DFT results

At the PBEsol level, Ba₃B₂As₄ (P2₁2₁2₁) (-2% biaxial strain in the (010) plane) shows an atomic volume of 29.4 Å3/atom.
At the r²SCAN level, GaAlNP (P3m1) shows an atomic volume of 15.3 Å3/atom.
According to PBEsol, Cr₆Cu₂CN (Fm3̄m) has an atomic volume of 10.6 Å3/atom.
According to MACE-MPA-0 (machine-learned potential), Au2Cu2InSb (I4mm) has an atomic volume of 18.9 Å3/atom.
According to SevenNet-l3i5 (machine-learned potential), rock-salt tin antimonide (+1.6% biaxial strain in the (001) plane) has an atomic volume of 30.5 Å3/atom. Experiment gives unstrained SnSb (Fm-3m) a volume of 28.79 Å³/atom (diffraction).
At the PBE level, NaMoO₂ (R3̄m) shows an atomic volume of 10.5 Å3/atom.
According to SevenNet-0 (machine-learned potential), MgAl2O4 (R3m) has an atomic volume of 9.7 Å3/atom. In experiments on MgAl2O4 (Fd-3m), the volume is 9.87 Å³/atom (diffraction).
At the PBE level, Cd₂BeSeTe₂ (P3m1) shows an atomic volume of 29.2 Å3/atom.